Computed values

* cubic lead titanate, starting symmetry: Pmmm: DFT (r2SCAN) volume per atom 12.2 Å3/atom; vs experimental value: PbTiO3 (P4mm): volume 12.62 Å³/atom (298 K, diffraction)
* CaCoSO in #63: DFT-PBE ρ_calc 3.938 g/cm³, mean NN distance 2.166 Å, lattice parameter a 3.634 Å, b-axis lattice constant 12.04 Å, unit cell dimension c 5.668 Å, average distance from the Ca site to its 10 nearest neighbors 2.873 Å